Simulation summary

MgCd2Zn3S6 [P3m1] / PBEsol / bulk modulus: 67 GPa
YLu2F3Br6 [No. 12], -0.5% uniaxial strain along [001] / PET-OMAD-S+D3(BJ) (machine-learned potential) (remark: without LO-TO splitting) / highest zone-center phonon frequency: 482 cm⁻¹
SrAg2SiSSe3 [No. 1] / AM05 / mean electron effective mass: 0.21 electron masses
MgSc2SnO6 [R3] / evGW0@r2SCAN / computed smallest direct gap: 6.218 eV
Y2Ag3 [No. 139] / SevenNet-0 (machine-learned potential) / formation energy: -0.3 eV per atom
CdHg5Se2Te4 [No. 8] / Stillinger-Weber (force field) (remark: without LO-TO splitting) / highest zone-center phonon frequency: 227 cm⁻¹
Pb3Sn3SeS5 [No. 8], +1.5% biaxial strain in the (100) plane, other dimensions held / HSE06 / lowest optical phonon at the zone centre (negative if imaginary): 37.13 cm⁻¹
Rh2PtAl [No. 123] / HSE06 / computed band gap: 0.0 eV
Po3Se2S4 [P1] / LDA (remark: doubtful: it relaxed to a cell whose proportions differ from the given one's by over 8%) / transverse speed of sound in a polycrystal: 1.899 km/s / elastic Debye temperature: 214.3 K
chalcopyrite CuInS2 [I-42d], -3% biaxial strain in the (100) plane / PBEsol (remark: without LO-TO splitting) / highest zone-center phonon frequency: 327 cm⁻¹ [measured: unstrained CuInS2 (I-42d): highest zone-centre phonon = 328 cm⁻¹ (infrared spectroscopy)]
NbNi2 [No. 63] / MACE-MPA-0 (machine-learned potential) / shear modulus (Hill average): 67.99 GPa / Young's modulus (Hill average): 179.7 GPa / Poisson's ratio (Hill average): 0.321 / longitudinal speed of sound in a polycrystal: 5.445 km/s / transverse speed of sound in a polycrystal: 2.795 km/s / elastic Debye temperature: 392.6 K
MnTe2 [No. 164] / LDA (remark: doubtful; without LO-TO splitting) / highest zone-center phonon frequency: 256 cm⁻¹ [measured: MnTe2 (Pa-3): highest zone-centre phonon = 183 cm⁻¹ (single crystal, polarised Raman scattering)]
Bi3SbTe6 [No. 6] / r2SCAN+D3(BJ) / density: 7.296 g/cm³ / mean distance to the nearest neighbour: 3.055 Å / lattice constant a: 7.564 Å / lattice constant b: 4.362 Å / lattice constant c: 10.75 Å / β of the conventional cell: 103.6 °
MgAs2O6 [No. 162] / r²SCAN / volume: 10 Å³ per atom
InN [F-43m], +2% uniaxial strain along [110], other dimensions held / HSEsol / computed smallest direct gap: 0.299 eV [measured: unstrained InN (zincblende, F-43m): band gap = 0.61 eV (direct)]
ZnSe / HSE06 / computed smallest direct gap: 2.437 eV [measured: band gap = 2.67 eV (300 K, direct)]